Calculated properties

crystal	symmetry	system	observed	functional	cell volume per atom [Å3/atom]
orthorhombic Hf3 O1 Si1	Cmcm	at 6 GPa	-	DFT-PBEsol	15.0
cubic Ba4 Li1 Nb3 O12	Im-3m	-	Ba4 Li1 Nb3 O12 (P63mc): volume = 13.91 Å³/atom (diffraction)	DFT (r2SCAN)	13.9
trigonal Be1 Hg1 Mg2 Te4	P3m1	-	-	SevenNet-0 (machine-learned potential)	31.8
trigonal Ag2 Li7	P-31m	-	-	DFT-PBEsol	17.1